DFT results

Ti5HfN6 in P2/m, no. 10, Pb at the Ti position (site 3 of 3), 20% Pb doping
functional: DFT-PBEsol
a: 5.633 Å
lattice parameter b: 3.052 Å
lattice parameter c: 7.634 Å
average distance from the dopant site to its 6 nearest neighbors: 2.445 Å
relative change in volume per atom: 12.94 %

C49 TiSi2 in Cmcm
functional: DFT-PBEsol
a: 3.517 Å
lattice parameter b: 13.35 Å
lattice parameter c: 3.556 Å
volumetric mass density: 4.139 g/cc
mean NN distance: 2.486 Å
minimum interatomic distance: 2.394 Å
experiment: density 3.85 g/cm³ (C49, X-ray); TiSi2 (Cmcm): a = 3.55, b = 13.49, c = 3.55 Å (film, X-ray diffraction, on the paper's own axes)

SnSSe in P3m1
functional: PBE+D3(BJ)
a: 3.749 Å
lattice parameter c: 11.83 Å

GaIn3Te2Se2 in P3m1, no. 156, Bi at the Te position (site 1 of 2), on 1 of 8 sublattice sites
functional: r²SCAN+D3(BJ)
a: 4.080 Å
lattice parameter c: 17.39 Å
average distance from the dopant site to its 3 nearest neighbors: 2.905 Å
relative change in volume per atom: -0.362 %